First-principles data

Q: What does r2SCAN meta-GGA give for PaOTe in No. 129?
A: The net magnetic moment is 0.33 μB/atom.

As measured, Fe2TiSi (full Heusler L2_1, Fm-3m) has a band gap of 0.4 eV (film, 300 K, optical absorption).
Q: What does HSE06 hybrid DFT give for full-Heusler Fe2TiSi?
A: The computed least direct gap is 2.11 eV.

Task: estimate the r2SCAN meta-GGA result for the (11-20) surface plane of La3CSb in No. 194.
Answer: surface energy 0.64 J/m2

Q: What does r2SCAN meta-GGA give for the (011) surface of IrB in Pnma (slab: large)?
A: The adsorption energy of H2O by r2SCAN is -0.66 eV, the adsorption energy of NH3 by r2SCAN is -1.25 eV and the adsorption energy of H2O less that of NH3 by r2SCAN is 0.59 eV.